Simulation summary

CuZr2 (space group C2/m, No. 12), at 7.5 GPa by DFT-r2SCAN -> lattice constant a 10.36 Å, b-axis lattice constant 3.179 Å, unit-cell parameter c 8.022 Å, crystallographic density Dx 7.437 g/cm3, average nearest-neighbor distance ⟨dNN⟩ 2.615 Å, smallest first-neighbour distance of zirconium 2.649 Å
N3Y2Zr (space group C2/m, No. 12) by DFT-r2SCAN -> lattice constant a 5.832 Å, b-axis lattice constant 3.365 Å, unit-cell parameter c 8.323 Å, crystallographic density Dx 6.325 g/cm3, average nearest-neighbor distance ⟨dNN⟩ 2.358 Å, average distance from N to its 6 nearest neighbors 2.389 Å
Sr2Ta2O7 (space group Cmcm), at 15 GPa by DFT-r2SCAN -> lattice constant a 3.898 Å, b-axis lattice constant 25.63 Å, unit-cell parameter c 5.545 Å, crystallographic density Dx 7.781 g/cm3, average nearest-neighbor distance ⟨dNN⟩ 1.997 Å, smallest first-neighbour distance of oxygen 1.819 Å [experimental value: Sr2Ta2O7 (Cmcm): a = 3.938, b = 27.199, c = 5.693 Å (on the paper's own axes)]
SrPdTe (space group I41md) by DFT-r2SCAN -> lattice constant a 4.488 Å, unit-cell parameter c 16.25 Å, crystallographic density Dx 6.528 g/cm3, average nearest-neighbor distance ⟨dNN⟩ 2.906 Å
Se8Sn3V (space group P2/m, No. 10) by r2SCAN+D3(BJ) -> lattice constant a 6.588 Å, b-axis lattice constant 3.746 Å, unit-cell parameter c 12.06 Å, crystallographic density Dx 5.795 g/cm3, average nearest-neighbor distance ⟨dNN⟩ 2.635 Å, conventional-cell β 90.25 degrees
ordered In0.4Ga0.2Al0.4P (space group R3m, No. 160), at 1 GPa by DFT-r2SCAN -> lattice constant a 3.971 Å, unit-cell parameter c 48.83 Å, crystallographic density Dx 3.797 g/cm3, average nearest-neighbor distance ⟨dNN⟩ 2.401 Å, average of the 4 shortest interatomic distances from the P site 2.437 Å
Se3TaTeW (space group P3m1, No. 156) by r2SCAN+D3(BJ) -> lattice constant a 3.427 Å, unit-cell parameter c 13.29 Å, crystallographic density Dx 8.961 g/cm3, average nearest-neighbor distance ⟨dNN⟩ 2.594 Å
AuCu2NiSn8 (space group I4/mmm, No. 139) by DFT-r2SCAN -> lattice constant a 6.471 Å, unit-cell parameter c 12.88 Å, crystallographic density Dx 8.203 g/cm3, average nearest-neighbor distance ⟨dNN⟩ 2.754 Å
Ga2MnS2Se2 (space group P1, No. 1) by DFT-HSE06 -> lattice constant a 5.617 Å, b-axis lattice constant 5.649 Å, unit-cell parameter c 6.557 Å, crystallographic density Dx 4.124 g/cm3, average nearest-neighbor distance ⟨dNN⟩ 2.349 Å
CuHfIn (space group P6_3mc, No. 186) by DFT-r2SCAN -> lattice constant a 4.392 Å, unit-cell parameter c 6.666 Å, crystallographic density Dx 10.64 g/cm3, average nearest-neighbor distance ⟨dNN⟩ 2.666 Å
Ba2RuAlO6 (space group Fm-3m) by DFT-HSE06 (remark: not the ground state) -> lattice constant a 7.866 Å, crystallographic density Dx 6.806 g/cm3, average nearest-neighbor distance ⟨dNN⟩ 2.129 Å, smallest first-neighbour distance of barium 2.781 Å, longest Ba bond length in the first coordination shell 2.781 Å
Cd6SeTe5 (space group Cm, No. 8), +1.5% equibiaxial strain in (010) by DFT-HSE06 -> lattice constant a 23.02 Å, b-axis lattice constant 4.530 Å, unit-cell parameter c 8.064 Å, crystallographic density Dx 5.534 g/cm3, average nearest-neighbor distance ⟨dNN⟩ 2.796 Å, smallest first-neighbour distance of selenium 2.701 Å
AgCuIn2Ni (space group Cm, No. 8) by DFT-PBEsol -> lattice constant a 7.512 Å, b-axis lattice constant 4.335 Å, unit-cell parameter c 5.250 Å, crystallographic density Dx 8.931 g/cm3, average nearest-neighbor distance ⟨dNN⟩ 2.564 Å, average distance from Ag to its 11 nearest neighbors 2.825 Å
C3Si2Ti (space group P3m1, No. 156) by DFT-r2SCAN -> lattice constant a 3.146 Å, unit-cell parameter c 7.868 Å, crystallographic density Dx 3.448 g/cm3, average nearest-neighbor distance ⟨dNN⟩ 1.912 Å, smallest first-neighbour distance of carbon 1.880 Å, longest C bond length in the first coordination shell 2.082 Å
Al6AsP3Sb2 (space group P3m1, No. 156), uniaxial strain ε = +1% along [0001] by DFT-r2SCAN -> lattice constant a 4.037 Å, unit-cell parameter c 20.26 Å, crystallographic density Dx 3.328 g/cm3, average nearest-neighbor distance ⟨dNN⟩ 2.457 Å, smallest first-neighbour distance of antimony 2.576 Å, longest Sb bond length in the first coordination shell 2.681 Å
V2IrC (space group R3m), +0.5% uniaxial strain along [11-20] by DFT-r2SCAN -> lattice constant a 2.836 Å, unit-cell parameter c 19.60 Å, crystallographic density Dx 11.14 g/cm3, average nearest-neighbor distance ⟨dNN⟩ 2.159 Å, smallest first-neighbour distance of iridium 2.663 Å, longest Ir bond length in the first coordination shell 2.849 Å
Al4Ni5Sc (space group P4/mmm, No. 123) by DFT-r2SCAN -> lattice constant a 2.893 Å, unit-cell parameter c 14.88 Å, crystallographic density Dx 5.948 g/cm3, average nearest-neighbor distance ⟨dNN⟩ 2.495 Å
ordered In0.25Ga0.75N (space group Pmm2, No. 25), at 4 GPa by DFT-r2SCAN -> lattice constant a 3.237 Å, b-axis lattice constant 6.520 Å, unit-cell parameter c 4.597 Å, crystallographic density Dx 6.504 g/cm3, average nearest-neighbor distance ⟨dNN⟩ 1.961 Å, smallest first-neighbour distance of gallium 1.931 Å
Cl4RbSTa (space group C2, No. 5), -2% equibiaxial strain in (010) by DFT-PBEsol -> lattice constant a 11.38 Å, b-axis lattice constant 5.190 Å, unit-cell parameter c 6.886 Å, crystallographic density Dx 3.873 g/cm3, average nearest-neighbor distance ⟨dNN⟩ 2.452 Å, smallest first-neighbour distance of chlorine 2.353 Å
ordered Cd0.5Zn0.5S0.5Se0.5 (space group P-4m2, No. 115) by DFT-r2SCAN -> lattice constant a 4.055 Å, unit-cell parameter c 11.64 Å, crystallographic density Dx 5.011 g/cm3, average nearest-neighbor distance ⟨dNN⟩ 2.446 Å
AgCaCuSi2 (space group F222, No. 22) by DFT-r2SCAN -> lattice constant a 5.866 Å, b-axis lattice constant 5.870 Å, unit-cell parameter c 10.22 Å, crystallographic density Dx 5.053 g/cm3, average nearest-neighbor distance ⟨dNN⟩ 2.557 Å, average distance from Ag to its 4 nearest neighbors 2.501 Å
Cd5Se4Te2Zn (space group P3m1, No. 156) by DFT-r2SCAN -> lattice constant a 4.377 Å, unit-cell parameter c 21.60 Å, crystallographic density Dx 5.554 g/cm3, average nearest-neighbor distance ⟨dNN⟩ 2.649 Å
Cd2MgSe5Sn2 (space group R3m, No. 160) by DFT-r2SCAN -> lattice constant a 4.087 Å, unit-cell parameter c 50.28 Å, crystallographic density Dx 6.037 g/cm3, average nearest-neighbor distance ⟨dNN⟩ 2.870 Å
Hg2MgPbTe4 (space group I-4, No. 82) by DFT-PBEsol -> lattice constant a 6.682 Å, unit-cell parameter c 13.27 Å, crystallographic density Dx 6.407 g/cm3, average nearest-neighbor distance ⟨dNN⟩ 2.849 Å, average distance from Te to its 4 nearest neighbors 2.892 Å